At the PBE+D3 level, HgCsBr₃ (space group Pm-3m, cubic) (at 0.5 GPa) shows a calculated energy gap of 0.00 eV. Experimentally, HgCsBr3 (trigonal noncentrosymmetric, P32) at ambient pressure has a band gap of 3.0 eV (powder, UV-vis diffuse reflectance).

According to LAK, In₂SnTe₄ (space group I-4m2, tetragonal) has a calculated energy gap of 0.00 eV.

At the LDA level, NiCo₂Ru₃ (space group P4/mmm, tetragonal) shows a calculated energy gap of 0.00 eV.

According to r²SCAN, a freestanding sheet of CdI₂ has a calculated energy gap of 2.92 eV.

According to LDA, NiTi₅BSi₂ (space group Amm2, orthorhombic) (+1% biaxial strain in the (001) plane) has a calculated energy gap of 0.00 eV.

According to r²SCAN, CdY₂S₄ thiospinel has a calculated energy gap of 1.58 eV.

At the GW (G₀W₀@PBE) level, rock-salt LiBr (space group Fm-3m) (at 15 GPa) shows a calculated energy gap of 7.77 eV. As measured, LiBr (NaCl structure, Fm-3m) at ambient pressure has a band gap of 7.95 eV.

At the HSE06 level, CrZrHf₂N₄ (space group Pmm2, orthorhombic) shows a calculated energy gap of 0.00 eV.

According to GGA-PBE, Cu₂Ca₃O₄Cl₂ (space group I4/mmm, tetragonal) (-1% biaxial strain in the (001) plane) has a calculated energy gap of 0.00 eV. Measurements on unstrained Cu2Ca3O4Cl2 (I4/mmm) find a band gap of 1.4 eV (single crystal, 77 K, scanning tunnelling spectroscopy).

According to HSE06@PBE, GaAl2As3 (space group P3m1) (+2% biaxial strain in the (11-20) plane, other dimensions held) has a calculated energy gap of 1.52 eV.

At the PBE0@PBE level, SnGa₂Cd₃O₈ (space group Cm, monoclinic) shows a calculated energy gap of 2.54 eV.

According to LDA, Al₂NP (space group Ima2, orthorhombic) has a calculated energy gap of 0.00 eV.

According to HSE06, cubic HfPbO₃ (space group Pm-3m, cubic) has a calculated energy gap of 3.53 eV. In the lab, HfPbO3 (perovskite, Pbam) shows a band gap of 3.4 eV (optical measurement).

According to HSE06@PBE, alpha-AlLiO₂ has a calculated energy gap of 8.32 eV.

At the GGA-PBEsol level, TiHfCN (space group Cm) (-1.5% uniaxial strain along [010]) shows a calculated energy gap of 0.00 eV.

According to AM05, RbSbF₆ (space group R-3, rhombohedral) has a calculated energy gap of 4.44 eV.

At the PW91 level, TiGeSi (space group Fdd2, orthorhombic) (+1.6% biaxial strain in the (001) plane) shows a calculated energy gap of 0.00 eV.

At the optB88-vdW level, CaC2-type LuC2 (space group I4/mmm) shows a calculated energy gap of 0.00 eV. Experiment gives it a band gap of 0 eV (a metal, no gap).

According to HSE06@PBE, KNaSbNbO6 (space group F-43m) (-1.5% biaxial strain in the (110) plane) has a calculated energy gap of 4.36 eV.

At the GGA-PBE level, RuZrBa₂O₆ (space group Fm-3m, cubic) (at 1.5 GPa) shows a calculated energy gap of 0.00 eV.

According to PW91, MnMg2In (space group Fm-3m) has a calculated energy gap of 0.00 eV.

According to HSE06, Pb₃Se₂Te (space group C2/c, monoclinic) has a calculated energy gap of 0.96 eV.

At the GGA-PBEsol level, Nb2W3 (space group I4/mmm) shows a calculated energy gap of 0.00 eV.

According to LDA, CuInIr4O8 (space group F-43m) has a calculated energy gap of 0.00 eV.

At the mBJ level, β-quartz GeO₂ shows a calculated energy gap of 5.80 eV. As measured, GeO2 (rutile, P42/mnm) has a band gap of 4.68 eV (10 K, optical absorption).

According to LDA, AlInSc₂N₄ (space group P2/m, monoclinic) (-1.5% biaxial strain in the (001) plane) has a calculated energy gap of 1.18 eV.

At the HSE03 level, GaKF₄ (space group I-4m2, tetragonal) shows a calculated energy gap of 7.20 eV.

At the LDA level, Ag₂Se (space group Pn-3m, cubic) shows a calculated energy gap of 1.48 eV. In the lab, Ag2Se (P212121) shows a band gap of 0.2 eV (polycrystal).

At the r²SCAN+rVV10 level, GaAlB2N4 (space group P3m1) (at 2 GPa) shows a calculated energy gap of 0.00 eV.

At the GGA-PBE level, NaRuO2 (space group R-3m) (-3% uniaxial strain along [0001]) shows a calculated energy gap of 0.00 eV.

At the r²SCAN+D4 level, In2Ga2SSe3 (space group P3m1) (-1% uniaxial strain along [11-20]) shows a calculated energy gap of 0.90 eV.

According to GW (G₀W₀@PBE), Zr₂PbBaO₆ (space group Cm, monoclinic) (remark: doubtful: the step to a band edge, which was taken from another method's bands, may not hold here) has a calculated energy gap of 4.69 eV.